Calculated properties

With DFT-r2SCAN, we obtain for MoP2S (space group P-1) a mean atomic volume of 18.2 Å^3/atom. Calculations on monoclinic W2KO4F5 (space group P2/c, #13) with HSE06+D3 yield a mean atomic volume of 14.3 Å^3/atom. Calculations on trigonal Ca3BaLi6P2N8 (space group P-3m1, #164) with DFT-r2SCAN yield a mean atomic volume of 11.7 Å^3/atom. With r2SCANh, we obtain for trigonal IrAl6In4TlO18 (space group P312, #149) a mean atomic volume of 10.8 Å^3/atom. Calculations on orthorhombic BeZnS2 (space group Pca21, #29) with DFT-r2SCAN yield a mean atomic volume of 16.8 Å^3/atom. Calculations on triclinic V15MgLi12Na3SiO48 (space group P1, #1) (non-spin-polarized) with DFT-r2SCAN yield a mean atomic volume of 12.1 Å^3/atom. Calculations on KLaAuAs (space group P4/mmm) with r2SCAN+rVV10 yield a mean atomic volume of 30.9 Å^3/atom. Calculations on LuHfTaO6 (space group P212121) with DFT-HSE06 yield a mean atomic volume of 12.2 Å^3/atom. With DFT-r2SCAN, we obtain for KZr2N2Se2 (space group R-3m) a mean atomic volume of 19.0 Å^3/atom. With DFT-r2SCAN, we obtain for rhombohedral Pt4P (space group R-3m, #166) a mean atomic volume of 15.8 Å^3/atom. Calculations on monoclinic BeS (space group Pc, #7) with DFT-r2SCAN yield a mean atomic volume of 15.3 Å^3/atom. With PBE0, we obtain for triclinic CuSr6Ba23O30 (space group P1, #1) a mean atomic volume of 20.2 Å^3/atom. Calculations on rhombohedral Zn2Hf3C2 (space group R-3m, #166) with DFT-r2SCAN yield a mean atomic volume of 15.1 Å^3/atom. Calculations on tetragonal NbTi2N3 (space group P4/nmm, #129) with DFT-r2SCAN yield a mean atomic volume of 9.9 Å^3/atom. With DFT-PBEsol, we obtain for CrB-type ScSi a mean atomic volume of 17.6 Å^3/atom. With DFT-r2SCAN, we obtain for tetragonal Ru2NbCe (space group P4/mmm, #123) a mean atomic volume of 17.9 Å^3/atom. With r2SCAN+U, we obtain for tetragonal TaTiCoO6 (space group P42nm, #102) a mean atomic volume of 10.3 Å^3/atom. With r2SCAN+U, we obtain for CuNi4O5 (space group Pnnm) a mean atomic volume of 9.2 Å^3/atom. With DFT-r2SCAN, we obtain for orthorhombic Zr2MgN3 (space group Pnma, #62) a mean atomic volume of 11.6 Å^3/atom. Calculations on rhombohedral TaZr2NaN4 (space group R-3m, #166) with DFT-r2SCAN yield a mean atomic volume of 12.2 Å^3/atom. With r2SCAN+rVV10, we obtain for orthorhombic BeHgTe2 (space group Pmc21, #26) a mean atomic volume of 27.9 Å^3/atom. Calculations on triclinic Be3Zn22S24 (space group P1, #1) with DFT-r2SCAN yield a mean atomic volume of 19.1 Å^3/atom. With r2SCAN+rVV10, we obtain for monoclinic InPt2Cs2 (space group C2/m, #12) a mean atomic volume of 44.3 Å^3/atom. With DFT-PBEsol, we obtain for Pd3Te2 (space group R32) a mean atomic volume of 20.8 Å^3/atom. Calculations on monoclinic Sn8InZn7Cu16NTe7Se24 (space group Cm, #8) with HSEsol yield a mean atomic volume of 23.6 Å^3/atom. Calculations on trigonal Al5Ru12Zr9Cs2Sb2 (space group P3m1, #156) with DFT-r2SCAN yield a mean atomic volume of 21.7 Å^3/atom. Calculations on tetragonal K3BP2 (space group P4/mbm, #127) with DFT-r2SCAN yield a mean atomic volume of 30.3 Å^3/atom. Measurements on K3BP2 (C2/c) find a volume of 29.20 Å³/atom (diffraction). Calculations on tetragonal Hf2BO8P (space group I-4, #82) with DFT-r2SCAN yield a mean atomic volume of 9.1 Å^3/atom. With r2SCAN+rVV10, we obtain for triclinic PtCs2Te2S (space group P-1, #2) a mean atomic volume of 36.1 Å^3/atom. With DFT-r2SCAN, we obtain for orthorhombic Au5Ni3Ca8 (space group Cmm2, #35) a mean atomic volume of 24.0 Å^3/atom. Calculations on orthorhombic Ti2PbO6 (space group Pbcn, #60) with r2SCAN+rVV10 yield a mean atomic volume of 11.2 Å^3/atom. Calculations on monoclinic NpAgO4 (space group P21/c, #14) with DFT-r2SCAN yield a mean atomic volume of 13.8 Å^3/atom.